Computed values

Formula  Symmetry  System  Method  Remark  Result  experimental value
TaWMoP3 (tantalum tungsten molybdenum phosphide)  #156  -  revPBE  -  electronic density of states near the Fermi level (within about 0.2 eV) 0.431 states/eV per atom  -
strontium zirconate  #160  -  DFT-PBEsol  -  orientationally averaged electronic relative permittivity εr,∞ 4.585; orientationally averaged refractive index in the long-wavelength limit 2.141; optical anisotropy Δn (ne − no) -0.011  -
cadmium oxide  -  nanosheet, -1.2% equibiaxial in-plane strain  rSCAN  doubtful  strain energy Es 5.518 meV/atom; mean in-plane stress (σxx + σyy)/2 (negative in compression) -1.256 N/m  -
B3AlP2Sb2  #38  -  PET-MAD-S 1.6 (machine-learned potential)  -  compression modulus 105 GPa  -
InNi3F7 (indium nickel fluoride)  #74  -  PBE+U  -  largest local magnetic moment (spin contribution) 1.850 μ_B  -
intermetallic WFeZn2  #123  -  PW91  -  magnetization M 0.65 Bohr magnetons per atom  -
hafnium oxide  #12  (100)-plane biaxial strain: +1.6%  DFT-r2SCAN  -  d_max from O to its first coordination shell 2.239 Å; lattice strain perpendicular to the (100) planes -1.615 %  -
Rb  Im-3m  +1% uniaxial strain along [001]  r²SCAN+D3(BJ)  -  mean atomic volume 92.3 Å^3/atom  unstrained Rb (Im-3m): volume 88.23 Å³/atom (77 K, diffraction)
Mg3Hg2S4Se  #160  (0001)-plane biaxial strain: +2%  DFT-PBEsol  -  a-axis lattice constant 4.198 Å; c lattice constant 48.83 Å; theoretical density 4.554 g/cm³; mean NN distance 2.508 Å; shortest Hg–neighbor distance in the first coordination shell 2.555 Å; d_max from Hg to its first coordination shell 2.614 Å  -
ScYB2O6  #148  (0001)-plane biaxial strain: +3%  DFT-r2SCAN  -  direction-averaged hole mass mh (harmonic mean) 1.809 m0; strain energy Es 17.21 meV/atom; mean in-plane normal stress in the tension-positive convention 8.840 GPa  -
intermetallic AuAg2In  #225  pressure: 3 GPa  DFT-PBEsol  -  calculated band-gap energy 0.00 eV  -
HAlO2  #205  +1.6% axial strain in the [001] direction  DFT (LDA)  -  direction-averaged hole mass mh (harmonic mean) 1.079 m0  -
GaAlP2S6  -  nanosheet  DFT-PBEsol  -  electron affinity χ 3.69 eV  -
GeSiC2  #156  -  DFT-PBEsol  -  a-axis lattice constant 3.147 Å; c lattice constant 5.179 Å; theoretical density 4.665 g/cm³; mean NN distance 1.909 Å; shortest Ge–neighbor distance in the first coordination shell 1.945 Å; d_max from Ge to its first coordination shell 1.993 Å  -
HfSTe  -  nanosheet  DFT-PBEsol  doubtful  electron work function 4.76 eV  -
TiW2ZrSi4 (titanium tungsten zirconium silicide)  #25  -  PET-MAD-S 1.6 (machine-learned potential)  doubtful: it relaxed to a cell whose proportions differ from the given one's by over 8%  lowest Γ-point phonon frequency excluding acoustic modes (imaginary reported as negative) 77.65 1/cm  -
palladium diphosphide  #15  fixed NiP2 cell  PBE0  doubtful: the step to a band edge, which was taken from another method's bands, may not hold here  calculated band-gap energy 1.48 eV  -
Hf2N2O  #15  -  DFT-HSE06  -  calculated band-gap energy 3.23 eV  -
CsCl-type TlCa  -  strained +2.25% in shear between [001] and [110]  PBE+D3(BJ)  without LO-TO splitting  highest optical phonon frequency at Γ 145 1/cm  -
Ba3Hf2O7  I4/mmm  at 1.5 GPa  rVV10  -  calculated minimum direct band gap 3.738 eV  -
SnO2  -  sheet  vdW-DF2  -  electron band mass 0.35 m0  -
WSSe  -  nanosheet  DFT-PBE  doubtful  electron affinity χ 3.09 eV  -
Ga2AlP2Sb  P3m1  on the lattice of Ga2AlAs2Sb  PET-OMat-S (machine-learned potential)  -  compression modulus 42 GPa  -
ScSr2TaO6  Pmm2  -  MACE-MPA-0 (machine-learned potential)  -  formation energy per atom -3.30 eV per atom  -
CsCl-type LiAu  Pm-3m  -  PW91  -  electronic density of states near the Fermi level (within about 0.2 eV) 0.243 states/eV per atom  -
Re3B  Cmcm  -  DFT-PBE  -  electronic density of states near the Fermi level (within about 0.2 eV) 0.571 states/eV per atom  -
PbCdSSe  Pmm2  on the lattice of PbZnSSe  DFT-HSE06  -  calculated band-gap energy 1.07 eV  -
tetragonal strontium titanate  -  (001)-plane biaxial strain: -3%  DFT (LDA)  -  electron band mass 0.65 m0  unstrained SrTiO3 (I4/mcm): electron mass 1.5 m_e (single crystal, quantum oscillations)
Hg2STe  P4/nmm  at 3 GPa  DFT-r2SCAN  -  calculated band-gap energy 0.00 eV  -
CaMg3H8 (calcium magnesium hydride)  #71  pressure: 6 GPa  DFT-PBEsol  -  d_max from H to its first coordination shell 2.251 Å; volumetric change -10.43 %  -
PtZrS2Se2  #164  -  DFT-PBE  doubtful: it includes the strain energy of another functional's geometry  formation energy per atom -0.98 eV per atom  -
rock-salt NaF  Fm-3m  at 9 GPa  DFT-r2SCAN  -  melting temperature 1932 K  NaF (Fm-3m) at ambient pressure: melting point 1269 K (CRC Handbook value)